{"formula": "Ge3C", "sg": "P-6m2, No. 187", "xc": "r²SCAN", "remark": "doubtful: it includes the strain energy of another functional's geometry", "formation energy [eV per atom]": 0.59}
{"formula": "ZrVP2Cl2", "case": "two-dimensional crystal", "xc": "MACE-MPA-0 (machine-learned potential)", "formation energy [eV per atom]": -0.90}
{"formula": "LiFe2Tl", "sg": "P63/mmc, No. 194", "xc": "GGA-PBEsol", "formation energy [eV per atom]": 0.43}
{"formula": "GeSn4", "sg": "R-3m", "xc": "GGA-PBEsol", "formation energy [eV per atom]": 0.03}
{"formula": "gamma-Si3N4", "experimental value": "formation enthalpy = -776 kJ/mol (powder, oxide melt drop solution calorimetry)", "xc": "GGA-PBE", "remark": "doubtful: it includes the strain energy of another functional's geometry", "formation energy [eV per atom]": -0.95}
{"formula": "Ba3GeO4", "sg": "Pm-3m, No. 221", "xc": "r²SCAN", "remark": "doubtful: it includes the strain energy of another functional's geometry", "formation energy [eV per atom]": -2.09}
{"formula": "Sn3Ge9Si4", "sg": "P3m1", "xc": "GGA-PBEsol", "formation energy [eV per atom]": 0.08}
{"formula": "Zn7SSe6", "sg": "Imm2, No. 44", "xc": "MACE-MPA-0 (machine-learned potential)", "formation energy [eV per atom]": -0.73}
{"formula": "Al5InAs6", "sg": "P31m, No. 157", "xc": "optB88-vdW", "remark": "doubtful: it includes the strain energy of another functional's geometry", "formation energy [eV per atom]": -0.53}
{"formula": "MgAl", "sg": "P-6m2, No. 187", "xc": "SCAN", "formation energy [eV per atom]": 0.04}
{"formula": "CaZrPd2Pb", "sg": "Cmmm, No. 65", "xc": "PET-OMAD-S (machine-learned potential)", "formation energy [eV per atom]": -0.60}
{"formula": "PdAu2Sn", "sg": "Fm-3m, No. 225", "xc": "GGA-PBEsol", "formation energy [eV per atom]": -0.16}
{"formula": "Mg2Pb2SSeTe2", "sg": "P4mm", "xc": "MACE-MPA-0 (machine-learned potential)", "remark": "doubtful: it includes the strain energy of another functional's geometry", "formation energy [eV per atom]": -0.64}
{"formula": "Hf2Zr2TiN5", "sg": "I4mm", "xc": "GGA-PBE", "remark": "doubtful: it includes the strain energy of another functional's geometry", "formation energy [eV per atom]": -1.82}
{"formula": "FeCo5O8", "sg": "R-3m, No. 166", "xc": "PBE+U", "formation energy [eV per atom]": -1.44}
{"formula": "Ag3Au3GaSb", "sg": "R3m, No. 160", "xc": "LAK", "remark": "doubtful: it includes the strain energy of another functional's geometry", "formation energy [eV per atom]": 0.10}
{"formula": "LuScAl2O6", "sg": "I-42m, No. 121", "xc": "GGA-PBE", "remark": "doubtful: it includes the strain energy of another functional's geometry", "formation energy [eV per atom]": -3.12}
{"formula": "ZnGeN2", "sg": "R3m, No. 160", "xc": "PET-OMat-S (machine-learned potential)", "formation energy [eV per atom]": -0.07}
{"formula": "ordered Ge1.5Si1.5N4", "sg": "P-6, No. 174", "xc": "r²SCAN", "remark": "doubtful: it includes the strain energy of another functional's geometry", "formation energy [eV per atom]": -0.75}
{"formula": "BaAl2TiO6", "sg": "R32, No. 155", "xc": "MACE-MPA-0 (machine-learned potential)", "formation energy [eV per atom]": -2.78}
{"formula": "D022 TaAl3", "experimental value": "formation enthalpy = -26.1 kcal/mol (298 K)", "xc": "GGA-PBE", "formation energy [eV per atom]": -0.31}
{"formula": "SnO2", "sg": "C2/c", "experimental value": "SnO2 (P42/mnm): formation enthalpy = -580.9 kJ/mol, or -2.007 eV/atom (298 K, Barin thermochemical tables)", "xc": "GGA-PBE", "formation energy [eV per atom]": -1.39}
{"formula": "TaWCN", "sg": "Cm, No. 8", "xc": "r²SCAN", "remark": "doubtful: it includes the strain energy of another functional's geometry", "formation energy [eV per atom]": -0.71}
{"formula": "NbWTi2O8", "sg": "Immm, No. 71", "xc": "r²SCAN", "remark": "doubtful: it includes the strain energy of another functional's geometry", "formation energy [eV per atom]": -2.80}